DFT results

Ga4Al3As7 (R3m, rhombohedral), R3m order with 43% unlike pairs; DFT-PBEsol; formation enthalpy: -0.4 eV per atom
zinc tin trioxide (ZnSnO3) (R32, rhombohedral); DFT-r2SCAN (remark: doubtful: it includes the strain energy of another functional's geometry); formation enthalpy: -1.7 eV per atom
In2GaAlP2As2 (P1, triclinic); DFT-PBE; formation enthalpy: -0.3 eV per atom
Fe3Pd (R-3m, rhombohedral); MACE-MPA-0 (machine-learned potential); formation enthalpy: 0.1 eV per atom
ScBi2AlO6 (R3); SevenNet-0 (machine-learned potential); formation enthalpy: -2.3 eV per atom
Ti2CoAl (P4/mmm, tetragonal); DFT-PBEsol (remark: doubtful: it includes the strain energy of another functional's geometry); formation enthalpy: -0.4 eV per atom
BaSrRu2O6 (Fm-3m, cubic); BLYP (remark: doubtful: it includes the strain energy of another functional's geometry); formation enthalpy: -1.9 eV per atom
Ge3C (P3m1, trigonal); DFT-r2SCAN (remark: doubtful: it includes the strain energy of another functional's geometry); formation enthalpy: 0.5 eV per atom
Mg2GeZnS4 (P4mm, tetragonal); DFT-PBE; formation enthalpy: -0.9 eV per atom
diplatinum silicide (Pt2Si) (Fm-3m, cubic); DFT-r2SCAN; formation enthalpy: -0.8 eV per atom [experimental value: Pt2Si (I4/mmm): formation enthalpy = -190 kJ/mol (298.15 K, calorimetry)]
NbTi2VO8 (Cm); DFT-r2SCAN; formation enthalpy: -3.1 eV per atom
SiMo4Ge7 (Pm, monoclinic); DFT-PBEsol; formation enthalpy: -0.3 eV per atom
TiNbCo4 (F-43m); DFT-PBE; formation enthalpy: -0.2 eV per atom
Ca3LaPb8 (P-4m2, tetragonal); PBE+D3 (remark: doubtful: it includes the strain energy of another functional's geometry); formation enthalpy: -0.3 eV per atom
Co4IrSi10 (C2/m, monoclinic); DFT (LDA) (remark: doubtful: it includes the strain energy of another functional's geometry); formation enthalpy: -0.6 eV per atom
CuInPI (I212121, orthorhombic); DFT-PBEsol; formation enthalpy: -0.2 eV per atom